Relaxed structures from a DFT study of Se on O's site in BeO (P63mc)

They can include metastable forms and reference structures, such as a clean host or a free molecule. Learned potentials proposed many of the starting structures, and made any amorphous part.

A periodic cell (Be112O111Se, charge +2), relaxed in r2SCAN with forces of up to 0.15 eV/Å left:
224
Lattice="-1.3454 11.6517 -4.3705 -9.4179 6.991 4.3705 9.4179 -2.3303 8.741" pbc="T T T"
O -1.346 8.55 -2.723
O -2.743 10.843 -2.736
O 0.045 10.842 -2.737
O -4.171 13.213 -2.73
Be -1.348 10.095 -2.191
Be -3.027 12.298 -2.152
O -2.708 12.443 -0.572
O -1.334 5.405 -0.516
O -2.687 7.77 -0.538
O -0.004 7.762 -0.532
O -4.041 10.103 -0.541
O -1.349 10.109 -0.548
O 1.341 10.099 -0.541
O -5.398 12.431 -0.531
O -6.731 14.755 -0.535
O -0.005 2.868 -0.119
Be -2.701 6.227 0.006
Be -0.004 6.218 0.022
Be -4.032 8.547 -0.003
Be -1.345 8.547 -0.001
Be 1.34 8.544 0.004
Be -5.377 10.88 0.004
Be -2.691 10.866 0.001
Be -0.007 10.864 0
Be 2.684 10.876 -0.002
Be -6.737 13.215 0.009
Be -4.065 13.227 0.015
Be -8.074 15.524 -0.004
Be -5.399 15.546 0.008
Be -9.402 17.832 -0.029
Be -1.424 3.911 0.099
Se 0 1.736 1.469
O -5.387 6.22 1.647
O -6.697 8.556 1.622
O -4.033 8.566 1.645
O -1.348 8.569 1.649
O 4.034 8.558 1.646
O -8.067 10.875 1.646
O -2.697 10.889 1.639
O -0.01 10.89 1.638
O 2.674 10.885 1.645
O -4.045 13.208 1.648
O -1.352 13.213 1.629
O -8.068 15.515 1.648
O -4.059 3.898 1.656
O -1.414 4.018 1.723
O 1.405 4.017 1.722
O -2.716 6.265 1.654
O -0.004 6.253 1.675
O 2.709 6.261 1.655
O 1.341 8.564 1.652
O -5.391 10.879 1.655
O -9.423 13.197 1.659
O -6.738 13.196 1.661
O -5.391 15.534 1.653
Be 1.672 0.644 2.218
Be -2.739 3.138 2.222
Be 2.73 3.137 2.222
Be -4.046 5.453 2.189
Be 1.385 5.549 2.224
Be 4.041 5.451 2.191
Be -1.392 5.55 2.223
Be -5.349 7.769 2.175
Be -2.695 7.806 2.187
Be -0.004 7.806 2.194
Be 2.691 7.8 2.189
Be -6.716 10.099 2.192
Be -4.039 10.112 2.183
Be -1.352 10.115 2.182
Be 1.331 10.112 2.183
Be 3.996 10.101 2.175
Be -8.082 12.437 2.202
Be -5.389 12.43 2.191
Be -2.698 12.435 2.18
Be -0.005 12.436 2.18
Be -6.73 14.749 2.189
Be -9.422 14.758 2.188
Be -4.054 14.758 2.192
Be -8.038 17.041 2.181
Be -0.004 3.533 2.397
O -8.007 7.709 3.719
O 1.352 0.79 3.798
O 4.042 0.781 3.837
O 5.382 3.113 3.841
O -6.715 5.42 3.824
O -4.033 5.444 3.838
O 4.029 5.442 3.84
O -5.36 7.769 3.821
O -2.688 7.787 3.84
O -0.005 7.789 3.85
O 2.682 7.784 3.842
O 5.363 7.755 3.824
O -4.041 10.108 3.833
O -1.354 10.11 3.833
O 1.329 10.107 3.833
O 4.008 10.1 3.822
O -5.392 12.427 3.839
O -2.698 12.434 3.826
O -0.007 12.434 3.826
O -6.738 14.755 3.837
O -4.052 14.753 3.832
O -2.699 3.12 3.854
O 2.691 3.119 3.855
O -0.004 3.199 3.934
O -1.353 5.479 3.87
O 1.346 5.479 3.871
O -6.741 10.095 3.851
O -8.091 12.394 3.854
Be -6.684 8.537 4.347
Be 6.704 8.513 4.341
Be 5.33 10.868 4.348
Be -2.703 15.504 4.344
Be -0.005 1.588 4.368
Be 2.709 1.575 4.384
Be 5.374 1.565 4.378
Be -1.383 3.931 4.428
Be 1.376 3.93 4.428
Be 4.045 3.895 4.38
Be -5.375 6.212 4.363
Be -2.704 6.241 4.384
Be -0.003 6.248 4.396
Be 2.699 6.237 4.384
Be 5.375 6.207 4.367
Be 4.022 8.546 4.363
Be -4.023 8.559 4.367
Be -1.347 8.563 4.373
Be 1.337 8.56 4.373
Be -5.368 10.883 4.38
Be -2.694 10.884 4.367
Be -0.012 10.883 4.364
Be 2.665 10.881 4.364
Be -6.723 13.215 4.378
Be -4.043 13.202 4.368
Be -1.352 13.199 4.362
Be 1.339 13.202 4.366
Be -5.393 15.535 4.367
Be -8.003 10.9 4.469
O 6.689 -0.765 5.993
O 2.686 1.559 6.016
O 5.382 1.556 6.029
O 4.039 3.881 6.026
O 6.733 3.881 6.031
O -5.369 6.212 6.018
O -2.693 6.222 6.034
O 2.691 6.218 6.034
O 5.373 6.197 6.019
O -1.333 8.55 6.04
O 1.331 8.547 6.041
O 4.016 8.544 6.019
O -6.603 8.551 6.009
O -3.996 8.557 6.018
O -5.369 10.889 6.027
O -2.691 10.883 6.018
O -0.018 10.881 6.017
O 2.64 10.879 6.016
O -4.039 13.202 6.016
O -1.351 13.202 6.013
O 1.336 13.199 6.015
O -2.705 15.505 5.983
O -1.364 3.899 6.051
O 1.355 3.899 6.052
O -0.003 6.227 6.06
Be -2.679 7.776 6.549
Be 2.683 7.768 6.548
Be -1.353 10.114 6.548
Be -4.059 14.737 6.545
Be -1.35 14.739 6.537
Be 4.029 0.781 6.556
Be 6.708 0.778 6.564
Be -0.005 3.112 6.551
Be 2.7 3.107 6.562
Be 5.383 3.111 6.562
Be 8.073 3.117 6.572
Be -4.036 5.431 6.554
Be -1.36 5.445 6.56
Be 1.354 5.445 6.56
Be 4.036 5.427 6.556
Be 6.729 5.437 6.554
Be 5.34 7.722 6.551
Be -5.293 7.768 6.555
Be -0.002 7.779 6.551
Be -4.023 10.11 6.558
Be 1.313 10.111 6.55
Be 3.937 10.098 6.556
Be -2.694 12.43 6.554
Be -0.01 12.428 6.552
Be 2.671 12.43 6.556
O 8 -1.611 8.09
O 4.032 0.78 8.204
O 6.733 0.773 8.224
O -0.005 3.101 8.192
O 2.697 3.103 8.202
O 5.386 3.108 8.212
O -4.046 5.436 8.2
O -1.352 5.437 8.226
O 1.344 5.437 8.226
O 4.041 5.437 8.203
O -2.701 7.774 8.201
O 2.696 7.773 8.2
O -1.352 10.105 8.204
O 1.337 10.104 8.207
O -2.695 12.431 8.207
O -0.005 12.427 8.206
O -1.349 14.761 8.194
O -0.003 7.757 8.303
Be 5.359 1.561 8.749
Be 1.349 3.852 8.714
Be 4.038 3.884 8.739
Be -2.723 6.223 8.72
Be -0.004 6.162 8.654
Be 2.716 6.222 8.72
Be -1.407 8.581 8.702
Be 1.398 8.579 8.701
Be -2.697 10.886 8.746
Be -0.008 10.883 8.744
Be -1.349 13.2 8.737
O 1.35 3.853 10.354
Be -0.005 7.798 10.387
O -1.359 8.545 10.388
O -0.004 6.212 10.517
Be -1.492 5.357 10.837
Be 1.484 5.356 10.836
Be 2.704 3.083 10.915
Be -0.004 6.096 12.242

A periodic cell (Be112O111Se, charge +4), relaxed in r2SCAN:
224
Lattice="-1.3454 11.6517 -4.3705 -9.4179 6.991 4.3705 9.4179 -2.3303 8.741" pbc="T T T"
O -1.348 8.558 -2.716
O 0.027 10.846 -2.746
O -2.691 10.915 -2.674
O -4.169 13.217 -2.668
Be -1.324 10.079 -2.149
Be -3.183 12.23 -1.953
O -1.343 5.418 -0.525
O -2.684 7.771 -0.535
O -0.003 7.754 -0.527
O -4.037 10.104 -0.532
O -1.346 10.1 -0.524
O 1.334 10.095 -0.54
O -5.402 12.428 -0.516
O -2.734 12.434 -0.505
O -6.733 14.755 -0.528
O 0.008 2.924 -0.234
Be -2.709 6.235 0.002
Be -0.006 6.216 0.015
Be -4.024 8.537 0.004
Be -1.341 8.535 0.014
Be 1.338 8.535 0.012
Be -0.007 10.85 0.022
Be -5.377 10.877 0.021
Be 2.669 10.871 0.007
Be -6.744 13.221 0.022
Be -1.361 13.208 0.002
Be -8.075 15.521 -0.001
Be -5.412 15.548 0.021
Be -1.451 3.954 0.066
Be -2.685 10.84 0.05
Be -4.09 13.235 0.07
Se -0.165 1.646 1.119
O -5.387 6.217 1.642
O -6.674 8.555 1.592
O -4.023 8.56 1.647
O -8.06 10.874 1.628
O -0.004 10.879 1.647
O -1.352 13.203 1.627
O -4.062 3.897 1.662
O 1.306 3.867 1.704
O -1.423 3.995 1.707
O -0.009 6.222 1.677
O 2.684 6.218 1.662
O -2.719 6.256 1.655
O 1.344 8.547 1.66
O 4.039 8.55 1.659
O -1.341 8.551 1.661
O -5.385 10.877 1.659
O -2.693 10.877 1.663
O 2.688 10.872 1.653
O -9.426 13.196 1.659
O -6.742 13.195 1.669
O -4.053 13.207 1.677
O -8.074 15.514 1.652
O -5.397 15.532 1.664
Be 2.712 3.097 2.222
Be 4.036 5.439 2.193
Be -4.052 5.454 2.192
Be 1.363 5.531 2.225
Be -1.409 5.562 2.224
Be -5.33 7.765 2.169
Be -2.692 7.801 2.195
Be 0 7.794 2.203
Be 2.69 7.784 2.193
Be -6.708 10.098 2.177
Be -4.036 10.104 2.198
Be -1.345 10.101 2.201
Be 1.34 10.1 2.189
Be 4.017 10.092 2.186
Be -8.085 12.433 2.198
Be -5.396 12.424 2.208
Be -2.697 12.427 2.199
Be -0.004 12.424 2.187
Be -6.736 14.744 2.199
Be -9.421 14.752 2.192
Be -4.067 14.751 2.204
Be -8.035 17.029 2.184
Be 1.667 0.586 2.258
Be -2.765 3.149 2.255
Be -0.078 3.629 2.42
O -7.982 7.714 3.637
O 1.326 0.784 3.782
O 4.023 0.777 3.829
O 2.683 3.107 3.845
O 5.373 3.114 3.838
O -6.714 5.419 3.82
O -4.034 5.441 3.843
O 4.036 5.449 3.84
O -5.362 7.765 3.819
O -2.686 7.775 3.849
O 2.699 7.778 3.846
O 5.41 7.807 3.85
O -6.742 10.085 3.839
O -4.044 10.1 3.841
O -1.35 10.099 3.844
O 1.341 10.096 3.837
O 4.054 10.106 3.84
O -2.699 12.428 3.84
O -0.004 12.423 3.829
O -6.74 14.747 3.848
O -4.055 14.746 3.841
O -2.71 3.118 3.876
O -0.031 3.142 3.872
O 1.336 5.447 3.857
O -1.352 5.456 3.871
O 0.001 7.77 3.859
O -8.096 12.384 3.859
O -5.398 12.419 3.853
Be -8.04 6.177 4.321
Be -6.681 8.532 4.322
Be -2.695 15.423 4.319
Be 2.699 1.566 4.388
Be 5.351 1.575 4.375
Be -1.404 3.912 4.441
Be 1.376 3.898 4.413
Be 4.043 3.894 4.375
Be -5.374 6.209 4.36
Be -2.709 6.234 4.387
Be -0.007 6.236 4.398
Be 2.704 6.228 4.377
Be 5.384 6.213 4.365
Be 6.751 8.472 4.416
Be -4.026 8.554 4.366
Be -1.347 8.556 4.375
Be 1.344 8.553 4.373
Be 4.036 8.551 4.375
Be -8.001 10.89 4.423
Be -5.371 10.874 4.379
Be -2.696 10.876 4.373
Be -0.009 10.875 4.369
Be 2.66 10.88 4.366
Be 5.268 10.93 4.433
Be -6.729 13.204 4.38
Be -4.049 13.186 4.382
Be -1.346 13.177 4.37
Be 1.339 13.191 4.363
Be -5.401 15.525 4.378
O 6.707 -0.763 5.998
O 2.684 1.546 6.011
O 5.381 1.55 6.027
O 1.347 3.881 6.027
O 4.038 3.88 6.017
O 6.728 3.888 6.026
O -5.382 6.21 6.017
O -2.694 6.213 6.049
O 2.694 6.213 6.021
O 5.385 6.216 6.016
O -6.694 8.532 5.996
O -1.344 8.546 6.045
O 1.333 8.542 6.042
O 4.031 8.549 6.032
O -4.028 8.551 6.016
O -5.405 10.872 6.029
O -2.706 10.88 6.023
O -0.021 10.877 6.02
O 2.641 10.876 6.017
O -4.045 13.211 6.033
O -1.353 13.203 6.022
O 1.339 13.19 6.014
O -2.686 15.518 5.996
O -1.362 3.894 6.063
O -0.009 6.219 6.085
Be 0.001 3.091 6.546
Be -1.37 5.436 6.545
Be 1.372 5.424 6.535
Be 4.043 5.42 6.547
Be -2.698 7.781 6.537
Be -0.007 7.793 6.526
Be 2.683 7.76 6.543
Be -1.363 10.12 6.546
Be 1.306 10.113 6.549
Be -1.337 14.734 6.54
Be 4.029 0.772 6.556
Be 6.711 0.784 6.56
Be 2.705 3.093 6.552
Be 5.382 3.11 6.556
Be 8.067 3.124 6.559
Be -4.051 5.425 6.554
Be 6.732 5.436 6.559
Be 5.321 7.703 6.583
Be -5.319 7.758 6.551
Be -4.039 10.106 6.557
Be 3.898 10.094 6.586
Be -2.698 12.428 6.556
Be -0.01 12.424 6.553
Be 2.664 12.429 6.563
Be -4.048 14.756 6.56
O 4.037 0.772 8.206
O 6.734 0.773 8.233
O 0.002 3.085 8.185
O 2.705 3.092 8.189
O 5.387 3.105 8.209
O -4.058 5.433 8.203
O 1.369 5.421 8.199
O 4.055 5.433 8.189
O -2.719 7.781 8.19
O 2.704 7.771 8.19
O -1.361 10.114 8.201
O 1.337 10.111 8.203
O -2.694 12.441 8.211
O -0.006 12.429 8.209
O -1.342 14.773 8.204
O -1.349 5.434 8.319
O -0.002 7.769 8.324
O 8.234 -1.47 8.504
Be 0.052 6.181 8.53
Be 1.362 3.828 8.694
Be 4.041 3.88 8.729
Be 2.742 6.22 8.697
Be -2.791 6.263 8.69
Be -1.442 8.606 8.688
Be 1.431 8.598 8.689
Be -2.706 10.894 8.743
Be -0.012 10.886 8.743
Be -1.342 13.192 8.743
Be 5.343 1.573 8.752
Be -1.405 5.406 10.238
Be -0.007 7.831 10.23
O 1.361 3.83 10.331
O -1.37 8.553 10.369
O -0.011 6.217 10.452
Be 1.574 5.302 10.784
Be 2.717 3.063 10.908
Be 0.096 6.16 12.01

A periodic cell (Be112O111Se, charge -2), relaxed in r2SCAN with forces of up to 0.11 eV/Å left:
224
Lattice="-1.3454 11.6517 -4.3705 -9.4179 6.991 4.3705 9.4179 -2.3303 8.741" pbc="T T T"
Be -3.308 12.078 -2.766
O -1.323 8.494 -2.716
O 0.071 10.778 -2.715
O -2.717 10.595 -2.578
O -4.294 13.323 -2.563
Be -1.336 10.053 -2.141
O 0.03 3.191 -0.664
O -1.345 5.453 -0.546
O -2.689 7.77 -0.535
O 0.009 7.765 -0.534
O -4.065 10.061 -0.47
O -1.311 10.08 -0.485
O 1.368 10.079 -0.532
O -5.431 12.421 -0.466
O -6.725 14.761 -0.535
Be 0.045 1.58 -0.396
O -2.719 12.409 -0.307
Be -1.348 3.876 -0.018
Be -2.691 6.218 -0.009
Be 0.001 6.219 -0.003
Be -4.038 8.53 0.021
Be -1.338 8.543 0.012
Be 1.356 8.537 0.009
Be 0.016 10.849 0.042
Be -5.392 10.868 0.02
Be -2.691 10.886 0.012
Be -6.743 13.212 0.022
Be -4.025 13.196 0.008
Be -1.377 13.182 -0.014
Be -8.072 15.533 -0.009
Se -0.172 1.449 1.626
O -5.392 6.225 1.646
O 2.703 6.226 1.64
O -2.71 6.251 1.647
O 4.035 8.549 1.622
O -6.692 8.558 1.611
O 1.344 8.555 1.645
O -8.043 10.898 1.61
O 2.679 10.883 1.628
O -9.414 13.192 1.644
O -8.053 15.502 1.645
O -4.068 3.931 1.656
O 1.354 3.946 1.65
O -1.392 3.997 1.657
O 0.002 6.239 1.651
O -4.036 8.54 1.667
O -1.345 8.541 1.663
O -2.69 10.844 1.7
O -5.379 10.876 1.673
O 0.002 10.869 1.68
O -6.732 13.209 1.665
O -4.061 13.221 1.694
O -1.321 13.213 1.674
O -5.387 15.541 1.652
Be -2.724 3.139 2.23
Be 2.673 3.097 2.185
Be 4.034 5.439 2.18
Be -4.049 5.455 2.18
Be -1.372 5.501 2.185
Be 1.367 5.482 2.189
Be -5.376 7.771 2.181
Be -2.694 7.783 2.191
Be 0.009 7.784 2.191
Be 2.702 7.781 2.231
Be -6.72 10.102 2.174
Be -4.034 10.097 2.196
Be -1.348 10.095 2.199
Be 1.35 10.097 2.194
Be 4.028 10.098 2.152
Be -8.068 12.433 2.182
Be -5.383 12.432 2.195
Be -2.691 12.427 2.151
Be 0.004 12.43 2.192
Be -9.412 14.74 2.182
Be -6.719 14.749 2.191
Be -4.045 14.758 2.186
Be -8.037 17.033 2.185
Be 1.54 0.616 2.283
Be -0.039 3.355 2.28
O -7.986 7.752 3.707
O 4.058 0.776 3.833
O 2.685 3.096 3.835
O 5.38 3.106 3.83
O -6.714 5.431 3.823
O 1.34 5.434 3.835
O 4.029 5.421 3.823
O -4.037 5.451 3.835
O -1.353 5.468 3.841
O 2.611 7.726 3.806
O 5.393 7.704 3.753
O -5.366 7.768 3.831
O -2.694 7.78 3.839
O -0.02 7.779 3.835
O -6.729 10.097 3.835
O -4.043 10.099 3.848
O -1.348 10.101 3.848
O 1.335 10.104 3.833
O 3.99 10.142 3.753
O -8.066 12.444 3.831
O -5.387 12.422 3.843
O -2.687 12.429 3.832
O 0.004 12.429 3.844
O -6.721 14.756 3.833
O -4.042 14.758 3.822
O 1.412 0.735 3.904
O -2.689 3.147 3.885
O -0.004 3.174 3.902
Be 2.696 6.256 4.348
Be 1.38 8.534 4.349
Be 6.571 8.718 4.331
Be 5.464 10.647 4.318
Be 4.043 -0.78 4.364
Be 2.71 1.548 4.397
Be 5.392 1.555 4.37
Be -4.036 3.891 4.376
Be -1.358 3.909 4.404
Be 1.352 3.897 4.389
Be 4.029 3.883 4.361
Be -8.082 6.215 4.351
Be -5.382 6.214 4.363
Be -2.695 6.228 4.367
Be 0.007 6.229 4.358
Be 5.372 6.219 4.353
Be -6.721 8.534 4.354
Be -4.035 8.55 4.368
Be -1.344 8.552 4.366
Be -8.078 10.889 4.355
Be -5.389 10.873 4.375
Be -2.694 10.883 4.364
Be 0.001 10.874 4.368
Be 2.695 10.867 4.359
Be -6.722 13.211 4.375
Be -4.034 13.199 4.356
Be -1.346 13.206 4.365
Be -5.38 15.535 4.365
Be 4.538 8.836 4.566
O -2.688 15.512 5.929
O 5.389 1.548 6.018
O 2.706 1.552 6.037
O -1.346 3.894 6.041
O 1.362 3.886 6.027
O 4.032 3.86 6.014
O 6.727 3.87 6.014
O 5.346 6.142 6.017
O -5.363 6.205 6.016
O -2.686 6.221 6.013
O 0.006 6.219 6.009
O 2.695 6.21 6.011
O -6.668 8.519 6.022
O -4.019 8.547 6.015
O -1.345 8.552 6.011
O 1.341 8.55 6.012
O -5.392 10.866 6.023
O -2.7 10.878 6.019
O -0.026 10.881 6.018
O 2.611 10.881 6.021
O -4.04 13.19 5.996
O -1.351 13.209 6.018
O 1.333 13.211 6.019
O 4.038 8.546 6.105
Be 0.011 3.102 6.544
Be 8.072 3.103 6.547
Be -4.028 5.434 6.545
Be -1.338 5.443 6.542
Be 1.362 5.439 6.531
Be 4.023 5.406 6.544
Be 6.728 5.426 6.547
Be -2.68 7.776 6.539
Be 0.008 7.78 6.526
Be 2.694 7.77 6.527
Be -1.357 10.107 6.546
Be 1.311 10.102 6.546
Be 2.682 12.435 6.548
Be -4.044 14.754 6.521
Be 4.048 0.771 6.563
Be 6.741 0.757 6.56
Be 2.698 3.097 6.557
Be 5.385 3.095 6.554
Be 5.36 7.648 6.636
Be -5.339 7.762 6.553
Be -4.041 10.103 6.551
Be 3.92 10.139 6.641
Be -2.696 12.437 6.552
Be -0.012 12.437 6.554
Be -1.36 14.778 6.559
O 8.197 -1.481 7.823
O 4.04 0.782 8.209
O 6.754 0.771 8.199
O 0.011 3.103 8.184
O 2.698 3.1 8.2
O 5.387 3.104 8.202
O -4.035 5.436 8.18
O -1.337 5.447 8.177
O 1.365 5.431 8.168
O 4.039 5.42 8.2
O -2.687 7.782 8.174
O 0.002 7.791 8.164
O 2.682 7.762 8.196
O -1.351 10.108 8.193
O 1.33 10.109 8.2
O -2.689 12.424 8.202
O -0.003 12.435 8.202
O -1.337 14.782 8.198
Be 2.698 1.549 8.741
Be 5.413 1.523 8.746
Be -1.341 3.867 8.693
Be 1.349 3.876 8.714
Be 4.04 3.874 8.736
Be -2.7 6.228 8.692
Be 0.033 6.234 8.663
Be 2.705 6.217 8.711
Be -1.348 8.555 8.711
Be 1.355 8.556 8.71
Be -2.693 10.883 8.735
Be -0.008 10.885 8.733
Be -1.359 13.245 8.743
O -2.711 6.231 10.298
O 0.07 6.256 10.26
O -1.348 8.552 10.347
O 1.348 3.879 10.35
Be -1.32 5.452 10.694
Be 1.39 5.431 10.832
Be 0.017 7.812 10.832
Be 2.684 3.108 10.916

A periodic cell (Be112O111Se, charge -1, atomic moments summing to 0.6 μB), relaxed in r2SCAN with forces of up to 0.11 eV/Å left:
224
Lattice="-1.3454 11.6517 -4.3705 -9.4179 6.991 4.3705 9.4179 -2.3303 8.741" pbc="T T T"
O -2.675 10.722 -2.797
O -4.163 13.299 -2.797
O -1.327 8.517 -2.72
O 0.09 10.787 -2.718
Be -1.333 10.083 -2.199
Be -3.133 12.174 -2.025
O -0.002 3.165 -0.636
O -1.347 5.461 -0.543
O -2.691 7.773 -0.532
O 0.005 7.776 -0.533
O -4.054 10.052 -0.46
O -1.343 10.103 -0.526
O 1.366 10.082 -0.525
O -5.432 12.437 -0.459
O -6.725 14.758 -0.532
O -2.725 12.409 -0.379
Be -0.01 1.548 -0.341
Be -1.343 3.906 -0.012
Be -2.693 6.229 -0.004
Be -0.001 6.228 -0.001
Be -4.044 8.528 0.014
Be 1.352 8.541 0.005
Be -1.349 8.553 -0.003
Be 0.01 10.849 0.038
Be -5.382 10.875 0.019
Be -2.711 10.857 0.048
Be -6.747 13.208 0.013
Be -4.063 13.196 0.046
Be -8.063 15.527 -0.005
Be -5.379 15.529 -0.005
O 2.707 6.242 1.649
O -6.714 8.552 1.629
O 4.038 8.554 1.64
O -8.059 10.884 1.628
O -9.417 13.198 1.649
O -8.05 15.501 1.65
Se -0.078 1.512 1.666
O -4.052 3.915 1.652
O -1.377 4.008 1.653
O 1.375 3.98 1.663
O -5.388 6.22 1.652
O -2.71 6.253 1.651
O 0.002 6.251 1.656
O -4.042 8.54 1.673
O -1.349 8.554 1.657
O 1.346 8.555 1.652
O -5.387 10.871 1.679
O -2.692 10.858 1.698
O 0 10.864 1.68
O 2.687 10.88 1.651
O -6.734 13.204 1.672
O -4.051 13.212 1.695
O -1.334 13.208 1.667
O -5.377 15.531 1.652
Be -2.699 3.128 2.172
Be 2.686 3.106 2.197
Be -4.044 5.448 2.185
Be 4.039 5.442 2.192
Be -1.374 5.511 2.19
Be 1.37 5.5 2.191
Be -5.381 7.768 2.188
Be -2.699 7.786 2.192
Be -0.001 7.79 2.189
Be 2.693 7.783 2.179
Be -6.73 10.097 2.187
Be -4.044 10.093 2.202
Be -1.348 10.097 2.208
Be 1.349 10.102 2.2
Be 4.032 10.104 2.179
Be -8.073 12.431 2.186
Be -5.391 12.424 2.2
Be -2.69 12.428 2.186
Be 0.005 12.429 2.193
Be -9.414 14.749 2.183
Be -6.717 14.744 2.19
Be -4.042 14.756 2.2
Be -8.025 17.03 2.188
Be 1.593 0.625 2.3
Be -0.008 3.399 2.3
O -8.024 7.738 3.734
O 4.065 0.773 3.846
O -2.688 3.107 3.843
O 5.382 3.111 3.839
O -6.709 5.425 3.827
O -4.03 5.44 3.838
O 4.031 5.438 3.839
O -1.355 5.463 3.847
O 1.346 5.459 3.845
O -5.373 7.763 3.838
O -2.691 7.777 3.844
O -0.008 7.777 3.84
O 2.668 7.763 3.811
O 5.367 7.757 3.806
O -6.74 10.092 3.849
O 1.344 10.098 3.844
O 4.02 10.095 3.808
O -8.073 12.441 3.837
O -2.69 12.428 3.844
O 0.005 12.427 3.844
O -6.72 14.758 3.84
O -4.04 14.756 3.841
O 1.425 0.738 3.925
O 2.689 3.106 3.851
O 0.004 3.193 3.926
O -4.043 10.098 3.855
O -1.346 10.099 3.854
O -5.387 12.422 3.851
Be 4.014 8.535 4.343
Be 6.726 8.526 4.34
Be 4.046 -0.78 4.377
Be 0.002 1.552 4.363
Be 2.725 1.554 4.413
Be 5.394 1.559 4.376
Be -1.365 3.903 4.405
Be 1.361 3.909 4.41
Be 4.037 3.89 4.376
Be -8.055 6.206 4.358
Be -5.373 6.209 4.37
Be -2.695 6.226 4.376
Be -0.003 6.226 4.376
Be 2.691 6.223 4.374
Be 5.376 6.228 4.396
Be -6.726 8.531 4.37
Be -4.034 8.547 4.376
Be 1.341 8.548 4.372
Be -1.347 8.55 4.378
Be -8.084 10.885 4.369
Be -5.39 10.871 4.384
Be -2.694 10.878 4.377
Be 0.003 10.875 4.38
Be 2.7 10.865 4.402
Be -6.724 13.208 4.373
Be -4.037 13.2 4.373
Be -1.343 13.2 4.37
Be 1.354 13.198 4.377
Be -5.378 15.536 4.371
Be -2.689 15.525 4.355
O 3.926 8.482 5.946
O 6.712 -0.763 5.985
O 5.384 1.56 6.021
O -1.356 3.888 6.046
O 1.356 3.886 6.048
O 4.035 3.88 6.024
O 6.723 3.888 6.02
O -5.352 6.2 6.025
O -2.684 6.216 6.026
O -0.005 6.212 6.026
O 2.671 6.196 6.021
O 5.359 6.202 6.03
O -6.629 8.524 6.034
O -4.004 8.547 6.025
O -1.345 8.546 6.025
O 1.316 8.538 6.019
O -5.381 10.877 6.033
O -2.693 10.879 6.027
O -0.008 10.874 6.024
O 2.667 10.862 6.033
O -4.036 13.201 6.019
O -1.344 13.199 6.018
O 1.345 13.199 6.022
O -2.69 15.517 5.986
O 2.708 1.557 6.05
Be 6.731 0.788 6.541
Be 8.067 3.121 6.549
Be 2.657 7.75 6.539
Be -4.04 14.754 6.546
Be -1.339 14.754 6.539
Be 4.047 0.776 6.572
Be 0.003 3.103 6.555
Be 2.702 3.108 6.571
Be 5.383 3.114 6.557
Be -4.021 5.428 6.554
Be -1.344 5.438 6.561
Be 1.344 5.434 6.561
Be 4.041 5.445 6.554
Be 6.709 5.46 6.551
Be -5.316 7.761 6.562
Be -2.677 7.77 6.555
Be -0.006 7.769 6.554
Be 5.339 7.901 6.605
Be 4.129 9.996 6.606
Be -4.033 10.103 6.56
Be -1.346 10.104 6.555
Be 1.351 10.099 6.554
Be -2.691 12.433 6.562
Be 0.003 12.425 6.556
Be 2.699 12.402 6.552
O 8.019 -1.583 8.08
O 4.046 0.773 8.217
O 6.735 0.8 8.18
O 0.002 3.102 8.2
O 2.696 3.101 8.212
O 5.382 3.115 8.207
O -4.03 5.434 8.201
O -1.345 5.438 8.204
O 1.344 5.436 8.207
O 4.03 5.426 8.209
O -2.685 7.773 8.197
O -0.002 7.769 8.202
O 2.685 7.766 8.197
O -1.351 10.106 8.201
O 1.331 10.099 8.208
O -2.692 12.435 8.21
O 0.004 12.426 8.206
O -1.325 14.753 8.179
Be 6.711 -0.766 8.712
Be 5.387 1.559 8.745
Be 1.348 3.874 8.727
Be 4.035 3.884 8.743
Be -2.694 6.22 8.725
Be 0.001 6.217 8.727
Be 2.699 6.219 8.727
Be -1.347 8.555 8.725
Be 1.353 8.55 8.726
Be -2.693 10.886 8.744
Be -0.003 10.875 8.738
Be -1.341 13.207 8.743
O 1.352 3.868 10.362
O 0.002 6.216 10.372
O -1.353 8.561 10.36
Be 2.697 3.096 10.92
Be -1.38 5.418 10.854
Be 1.378 5.418 10.863
Be 0 7.807 10.863
